Calculated properties

ordered Cd0.5Zn0.5O (#160), external pressure of 8 GPa by LDA (remark: without LO-TO splitting) → highest phonon wavenumber at q = 0 (without LO–TO splitting) 614 cm⁻¹
BiAsS3, isolated sheet, constrained to the BiSbS3 lattice by PBEsol → IP 6.00 eV
enargite-type copper(I) tetrathiophosphate, shear strain of +6.75% between the [100] and [001] directions by PBEsol (remark: without LO-TO splitting) → highest phonon wavenumber at q = 0 (without LO–TO splitting) 489 cm⁻¹ [lab value: unstrained Cu3PS4 (Pmn21): highest zone-centre phonon 539 cm⁻¹ (298 K, A' mode, IR and Raman)]
Co2Fe3 (#69), (001) plane strained biaxially by +2.25% by LDA → electronic density of states near the Fermi level (within about 0.2 eV) 1.278 states/eV per atom, spin polarization P close to the Fermi level -40.25 %, highest spin magnetic moment among all atomic sites 2.449 Bohr magnetons
GeF2 (germanium(II) fluoride) (#62), under biaxial strain of +1.5% in the (001) plane, other dimensions fixed by revPBE+D3(BJ) → computed minimum vertical band gap 4.431 eV
rock-salt NbC (Fm-3m), at 1.5 GPa by PBEsol → atomic volume 10.9 Å^3/atom [lab value: NbC (Fm-3m) at ambient pressure: volume 11.16 Å³/atom (diffraction)]
Al2PtTi (#225), +1% uniaxial strain parallel to [110] by PBE → net magnetization 0.53 μB/atom
Sn3SiO8 (Immm), +2.25% biaxial strain in the (001) plane, other dimensions held by revPBE → computed VBM–CBM gap 1.06 eV
NiPtGeSi (#6), (001) plane strained biaxially by -1.2% by PBE → atomic volume 14.4 Å^3/atom
Sr6N2PSb (#123) by PBEsol (remark: doubtful: the gap is so narrow that the bands may be inverted) → electron effective mass m* 0.21 m₀
WPI, isolated sheet, constrained to the WPBr lattice by PBE (remark: doubtful) → IP 5.50 eV
ordered SnS1.75Te0.25 (#160) by PBEsol → a 7.516 Å, c lattice constant 17.90 Å, density 4.704 g/cm3, average nearest-neighbor distance ⟨dNN⟩ 2.601 Å